compound; space group; case; experiment; functional; remark; result
Ag3Rb2FrAs2; R-3m; Se_As, 1 of 8 replaced; -; r2SCAN; -; "unit cell dimension a 6.254 Å; lattice parameter c 22.13 Å; ⟨d_NN⟩ (dopant site, 3-fold coordination) 2.634 Å; relative change in mean atomic volume -0.252 %"
Sb2Se2Te; R3m; S_Te, 1 of 7 replaced; -; r2SCAN+D3(BJ); -; "unit cell dimension a 4.092 Å; lattice parameter c 29.59 Å; ⟨d_NN⟩ (dopant site, 3-fold coordination) 2.657 Å; relative change in mean atomic volume -0.874 %"
yttrium hypocarbide; -; (001) thin film, ~8 Å thick; -; PBEsol; -; "unit cell dimension a 7.219 Å; b 7.219 Å; mean nearest-neighbour distance 2.379 Å; height difference Δz between the highest and lowest atoms 5.224 Å"
ordered Cd0.5Zn0.5Te; P-4m2; Mn_Zn, 1 of 8 replaced; -; HSE06; -; "unit cell dimension a 4.511 Å; lattice parameter c 12.72 Å; ⟨d_NN⟩ (dopant site, 4-fold coordination) 2.761 Å; relative change in mean atomic volume 0.705 %"
BiSb5SeTe8; P1; -; -; r2SCAN+D3(BJ); -; "unit cell dimension a 4.268 Å; b 11.29 Å; lattice parameter c 11.51 Å"
HfTi5AlC3; R3m; Zr substituting for Hf, 1 in 4; -; r2SCAN; -; "unit cell dimension a 3.068 Å; lattice parameter c 50.61 Å; ⟨d_NN⟩ (dopant site, 12-fold coordination) 3.112 Å; relative change in mean atomic volume 0.219 %"
phi-In2Ag; -; -; a = 6.883, c = 5.615 Å (CuAl2 type); r2SCAN; -; "unit cell dimension a 6.927 Å; lattice parameter c 5.613 Å"
ilmenite nickel titanium trioxide; R-3; -; a = 5.044, c = 13.819 Å (ilmenite); r2SCAN; not the ground state; "unit cell dimension a 5.024 Å; lattice parameter c 13.72 Å"
HfW2MoSi8; Fmmm; Al substituting for Si (next to 1 Mo, 5 Si and 4 W), 1 in 16; -; r2SCAN; -; "unit cell dimension a 6.475 Å; b 6.488 Å; lattice parameter c 16.08 Å; ⟨d_NN⟩ (dopant site, 10-fold coordination) 2.665 Å; relative change in mean atomic volume 0.759 %"
GeSi6C6Sn; Cm; -; -; r2SCAN; -; "unit cell dimension a 14.31 Å; b 3.217 Å; lattice parameter c 8.041 Å"
NiAs-type IrSn; P63/mmc; -; a = 3.98, c = 5.56 Å (NiAs type); r2SCAN; -; "unit cell dimension a 3.988 Å; lattice parameter c 5.636 Å; D_calc 13.30 g/cm³; mean nearest-neighbour distance 2.700 Å; shortest nearest-neighbor distance 2.700 Å"
Pt2SSe3; P3m1; Br substituting for Se (site 1 of 3), 3.7% Br; -; r2SCAN+rVV10; -; "unit cell dimension a 3.687 Å; lattice parameter c 10.55 Å; ⟨d_NN⟩ (dopant site, 3-fold coordination) 2.659 Å; relative change in mean atomic volume 0.233 %"
AuGaTe2; I-42d; Zn substituting for Ga, 1 in 8; -; r2SCAN; -; "unit cell dimension a 6.224 Å; lattice parameter c 12.36 Å; ⟨d_NN⟩ (dopant site, 4-fold coordination) 2.640 Å; relative change in mean atomic volume -0.505 %"
Sn2MgSb2; Cmc21; -; -; r2SCAN; -; "unit cell dimension a 4.678 Å; b 17.41 Å; lattice parameter c 7.199 Å; D_calc 5.724 g/cm³; mean nearest-neighbour distance 2.959 Å; shortest nearest-neighbor distance 2.901 Å"
Ga2Cu3Y; P6/mmm; Al_Ga, 1 of 12 replaced; -; r2SCAN; -; "unit cell dimension a 5.249 Å; lattice parameter c 3.932 Å; ⟨d_NN⟩ (dopant site, 6-fold coordination) 2.484 Å; relative change in mean atomic volume 0.019 %"
Ni4PdFe4Mn; P4mm; Pt_Fe (site 2 of 4), 12.5% Pt-doped; -; PBEsol; -; "unit cell dimension a 2.562 Å; lattice parameter c 17.79 Å; ⟨d_NN⟩ (dopant site, 12-fold coordination) 2.567 Å; relative change in mean atomic volume 2.300 %"
niobium(IV) selenide; P-6m2; Ti_Nb (site 3 of 3), 1 of 12 replaced; -; rVV10; -; "unit cell dimension a 3.515 Å; lattice parameter c 25.49 Å; ⟨d_NN⟩ (dopant site, 6-fold coordination) 2.617 Å; relative change in mean atomic volume 0.198 %"
Ag2BaGe2; I4/mmm; Ga_Ge, 25% Ga-doped; -; r2SCAN; -; "unit cell dimension a 4.672 Å; lattice parameter c 10.57 Å; ⟨d_NN⟩ (dopant site, 5-fold coordination) 2.684 Å; relative change in mean atomic volume 0.324 %"
PdSrP; P213; Co_Pd, 1 of 8 replaced; -; r2SCAN; -; "unit cell dimension a 6.390 Å; ⟨d_NN⟩ (dopant site, 3-fold coordination) 2.130 Å; relative change in mean atomic volume -1.640 %"
W4Nb5; I4/mmm; -; -; r2SCAN; -; "unit cell dimension a 9.730 Å; lattice parameter c 3.223 Å; D_calc 13.06 g/cm³; mean nearest-neighbour distance 2.771 Å; shortest nearest-neighbor distance 2.755 Å"
W2V2TaSi10; I4/mmm; Mo_W, 12.5% Mo-doped; -; r2SCAN; -; "unit cell dimension a 3.187 Å; lattice parameter c 39.27 Å; ⟨d_NN⟩ (dopant site, 10-fold coordination) 2.611 Å; relative change in mean atomic volume 0.012 %"
VSiO3; -; (001) thin film, film thickness ~10 Å, plane indexed on the ordered lattice; -; PBEsol; not the ground state; "unit cell dimension a 6.489 Å; b 6.489 Å; mean nearest-neighbour distance 1.716 Å; height difference Δz between the highest and lowest atoms 8.273 Å"
ordered Sn0.5Ge0.5; P-1; -; -; r2SCAN; -; "unit cell dimension a 4.335 Å; b 7.516 Å; lattice parameter c 11.39 Å"
copper(I) dicyanamide; Cmcm; -; a = 3.563, b = 6.111, c = 15.259 Å (293 K, powder X-ray diffraction, on the paper's own axes); r2SCAN+D3(BJ); -; "unit cell dimension a 3.392 Å; b 5.816 Å; lattice parameter c 15.62 Å"